Computed values

Compound  Symmetry  Case  Theory  Remark  Result  experiment
Sn3SiGe4  No. 38  (100) in-plane biaxial strain of +1%  DFT-HSE06  -  energy relative to the unstrained structure 2.213 meV atom⁻¹; half-trace of the in-plane stress tensor (compression negative) 1.251 GPa  -
SrCaAg2Ni2Si4  C222  -  DFT-PBEsol  without LO-TO splitting  highest-frequency Γ mode without LO–TO splitting 369 cm-1  -
EuCa2Zn2  No. 65  -  DFT-r2SCAN  -  near-Fermi-level density of states (DOS, window half-width ≈ 0.2 eV) 0.880 states/eV per atom; spin polarization near the Fermi level 4.93 %; maximum spin magnetic moment on a single atom 7.098 Bohr magnetons  -
Al5Bi3Se3  Pmm2  -  DFT-PBEsol  -  isotropic shear modulus μ (Hill approximation) 15.76 GPa; Young's modulus (Voigt–Reuss–Hill average) 40.13 GPa; Poisson's ratio ν_H in the Hill approximation 0.273; polycrystalline longitudinal sound velocity 3.155 km s⁻¹; v_t (polycrystal) 1.762 km s⁻¹; elastic Debye temperature θ_D 188.6 K  -
TiFeO3  Amm2  -  TM  -  net spin moment 0.8 μ_B/atom  -
Al2B2P3Sb  No. 160  -  DFT-PBEsol  -  computed lowest direct bandgap 0.745 eV  -
MgZnO2  P3m1  +4.5% uniaxial strain along [0001]  DFT-PBEsol  -  energy relative to the unstrained structure 8.685 meV atom⁻¹; tension-positive uniaxial stress 6.011 GPa  -
CuZn2Ga  No. 25  -  OFR2  -  cell volume per atom 14 Å³/atom  -
Zr4NiCu  I422  -  DFT-PBEsol  without LO-TO splitting  highest-frequency Γ mode without LO–TO splitting 236 cm-1  -
Al2BP3  No. 156  -  DFT-PBEsol  -  cell volume per atom 17 Å³/atom  -
Zr2Pt2Se7Te  No. 156  -  HSE06+D3(BJ)  -  near-Fermi-level density of states (DOS, window half-width ≈ 0.4 eV) 0.152 states/eV per atom; isotropic shear modulus μ (Hill approximation) 36.77 GPa; Young's modulus (Voigt–Reuss–Hill average) 90.76 GPa; C11 154.2 GPa; C12 43.10 GPa; C13 27.65 GPa  -
rock-salt hafnium nitride  No. 225  -  DFT-PBEsol  -  near-Fermi-level density of states (DOS, window half-width ≈ 0.2 eV) 0.299 states/eV per atom; mean Fermi speed 11.05 10⁵ m/s; polarization-averaged intraband plasma energy 9.345 eV; bulk resistivity × MFP, directional mean 6.425 10⁻¹⁶ Ω m²  HfN (Fm-3m): plasma energy = 8.01 eV (film, 295 K, Drude-Lorentz fit to published optical spectra)